DFT results

Formula & Space group & System & measured & Method & Remark & ω_max(Γ) [cm⁻¹] \\
\hline
SbSeCl & C2/m & +2% biaxial strain in the (100) plane & - & r2SCAN+D3(BJ) & without LO-TO splitting & 229 \\
MgSiP₂O₈ & C2/m & - & - & PET-OMAD-S (machine-learned potential) & without LO-TO splitting & 1223 \\
zinc-blende GaSb & F-43m & +3.6% shear, axes [001] and [110] & GaSb (F-43m): highest zone-centre phonon = 226 cm⁻¹ (by Raman scattering, on a bulk sample) & PET-MAD-S 1.6 (machine-learned potential) & without LO-TO splitting & 226 \\
CuTl₃As₂Se₂ & P-4m2 & - & - & GGA-PBEsol & without LO-TO splitting & 185 \\
cubic CdO₂ & Pa-3 & (110)-plane biaxial strain: -3.6%, cell clamped out of plane & - & GGA-PBEsol & without LO-TO splitting & 904 \\
PbGe₈Si₃ & P3m1 & - & - & r²SCAN & without LO-TO splitting & 390 \\
AgCuCdGeSe₄ & I-4 & - & - & GGA-PBEsol & without LO-TO splitting & 257 \\
IrCuZnAl & I-4m2 & with the lattice vectors of IrCuZnGa & - & PET-OMAD-S (machine-learned potential) & without LO-TO splitting & 293 \\
ScCoZn & Imma & - & - & PET-OMat-S (machine-learned potential) & without LO-TO splitting & 309 \\
LaCoNiP₂ & I-4m2 & (001)-plane biaxial strain: +2%, cell clamped out of plane & - & GGA-PBEsol & without LO-TO splitting & 331 \\
C & Fd-3m & - & highest zone-centre phonon = 1332 cm⁻¹ (diamond, single crystal, Raman) & HSE & without LO-TO splitting & 1372 \\
Sr₂Sc₃InO₈ & Cm & - & - & SevenNet-0 (machine-learned potential) & without LO-TO splitting & 630 \\
ordered InAs₀.₇₅Sb₀.₂₅ & P3m1 & - & - & GGA-PBEsol & without LO-TO splitting & 212 \\
Sb3InSe2S2Te2 & Cm & - & - & r2SCAN+D3(BJ) & without LO-TO splitting & 258 \\
Si₃Ni₂ & I4/mmm & - & - & GGA-PBEsol & without LO-TO splitting & 471 \\
ScIrFeGa & F-43m & - & - & HSE & doubtful: the run may have ended in a false, metastable or unconverged electronic or spin state; without LO-TO splitting & 295 \\
Sn₃Si₆C & Imm2 & - & - & HSE & without LO-TO splitting & 502 \\
NbVFe & Imma & (010)-plane biaxial strain: +2.4%, cell clamped out of plane & - & PET-OMat-S (machine-learned potential) & without LO-TO splitting & 335 \\
LaFe₂Ga₂ & I4/mmm & - & - & GGA-PBEsol & without LO-TO splitting & 258 \\
ScNi₄Cu & F-43m & P = 6 GPa & - & MACE-MPA-0 (machine-learned potential) & without LO-TO splitting & 366 \\
LaCu2InO4 & P-3m1 & +1.5% biaxial strain in the (0001) plane & - & GGA-PBEsol & without LO-TO splitting & 701 \\
RbB3S5 & P1 & - & - & r²SCAN & without LO-TO splitting & 963 \\
AgIn₃Sb₂Te₂ & P-4m2 & - & - & PET-OMAD-S+D3(BJ) (machine-learned potential) & without LO-TO splitting & 188 \\
CsCaCl₃ & P4/mbm & - & - & GGA-PBEsol & without LO-TO splitting & 264 \\
ScBiO2I2 & P4mm & on the lattice of YBiO2I2 & - & HSE06+D3(BJ) & without LO-TO splitting & 481 \\
Br & Fmmm & P = 2 GPa & Br (Cmce) at ambient pressure: highest zone-centre phonon = 301 cm⁻¹ (Raman spectroscopy) & DFT-LDA & without LO-TO splitting & 239 \\
ScTlTe₃ & Cmc2₁ & with the lattice vectors of ScInTe₃ & - & rVV10 & without LO-TO splitting & 216 \\
Nb₂Ni₃RhAl₆ & I4mm & P = 10 GPa & - & GGA-PBEsol & without LO-TO splitting & 396 \\
GeSi₂ & I4₁/amd & P = 1.5 GPa & - & GGA-PBEsol & without LO-TO splitting & 492 \\
Ru₂Pt & P-6m2 & - & - & r²SCAN & without LO-TO splitting & 283 \\
RbAlF₄ & P4/mmm & - & - & BEEF-vdW & without LO-TO splitting & 641 \\
HfZrCO & R3m & - & - & GGA-PBEsol & without LO-TO splitting & 670 \\